Computed values

When CsScCdF₆ (space group P312, No. 149) is calculated with mBEEF, the formation energy per atom is -3.4 eV per atom. When ZrPtNiZn (space group I4̄m2, No. 119) is calculated with MS-B86bl, the formation energy per atom is -0.6 eV per atom. When Rb₂TeO₄ (space group I4̄2m, No. 121) is calculated with PBEsol, the bulk elastic modulus is 16 GPa. We ran PBEsol on AlB2-type ScB₂ (space group P6/mmm, No. 191) and found that its lowest zone-center optical phonon frequency (negative if imaginary) is 427.4 cm^-1. We ran r²SCAN on B₄NAs₃ (space group Pmm2, No. 25) and found that its calculated band-gap energy is 0.4 eV. We ran PBEsol on AgCuAl₂Se₄ (space group I4̄2m, No. 121) and found that its formation energy per atom is -0.6 eV per atom. We ran MACE-MPA-0 (machine-learned potential) on Hf2CrN3 (space group Immm) (+1.5% biaxial strain in the (001) plane) and found that its strain energy is 5.557 meV/atom and its mean in-plane stress σ∥ (positive = tensile) is 5.451 GPa. When TlGaSe₂ (space group Pmn2₁, No. 31) is calculated with LDA, the volume is 24 Å3/atom. When TlGaSe2 (I4/mcm) is measured, the volume is 26.01 Å³/atom (diffraction). We ran r²SCAN+SOC on SnGe₂C (space group R3m, No. 160) (+1% biaxial strain parallel to (0001)) and found that its DOS within ~0.2 eV of EF is 0.045 states/eV per atom. When ScSbSe₃ (space group P2₁/m, No. 11) is calculated with r²SCAN (remark: doubtful: this method may have relaxed the cell to another structure than the given one), the ε∞ (isotropic average) is 9.691. We ran r²SCAN on Cs₃Ag₂AuCl₆ (space group C2/m, No. 12) (remark: doubtful) and found that its hole effective mass (harmonic mean over directions) is 3.593 m_e. When S (space group Cmme, No. 67) (at 2 GPa) is calculated with rVV10, the volume is 22 Å3/atom. In the lab, S (Fddd) at ambient pressure shows a volume of 26.15 Å³/atom (293 K, diffraction).